Crystal, Symmetry, Functional, Result, experimental value
hcp Tc, -, BEEF-vdW, vL 6.44 km/s; transverse sound velocity vt 3.43 km/s; θD 466 K, "longitudinal speed of sound = 6220 m/s (hcp, polycrystal, 298 K), transverse speed of sound = 3270 m/s, or 3.27 km/s (hcp, polycrystal, 298 K), Debye temperature = 454 K (compiled low-temperature limit)"
laurite (RuS2), -, HSEsol, lattice parameter a 5.557 Å, "a = 5.59 Å (laurite, natural crystal, X-ray diffraction)"
antiferroelectric orthorhombic NaNbO3, Pbcm, r2SCAN meta-GGA, mean atomic volume 11.9 Å³/atom, volume = 11.88 Å³/atom (diffraction)
rhombohedral LaIr3, R-3m, r2SCAN0, mean atomic volume 18.2 Å³/atom, -